{"compound": "tetragonal BaC2", "space_group": "I4/mmm, No. 139", "experiment": "a = 4.4, c = 7.06 Å (C11 type)", "method": "HSEsol", "lattice constant a [Å]": 4.322, "lattice constant c [Å]": 7.167}
{"compound": "Ba6Al4(B6O13)(B6O14)(BO3)2", "space_group": "P-1, No. 2", "method": "DFT (PBE)", "lattice constant a [Å]": 7.102, "lattice constant b [Å]": 14.092, "lattice constant c [Å]": 14.860, "cell angle α [degrees]": 86.84, "cell angle β [degrees]": 89.01, "cell angle γ [degrees]": 84.03}
{"compound": "Fe2Ge3", "space_group": "P-4c2, No. 116", "experiment": "a = 5.585, c = 8.94 Å", "method": "rev-vdW-DF2", "lattice constant a [Å]": 5.508, "lattice constant c [Å]": 8.944}
{"compound": "L12 YPd3", "experiment": "a = 4.074 Å (AuCu3 I type (L1_2))", "method": "vdW-DF3-opt2", "lattice constant a [Å]": 4.089}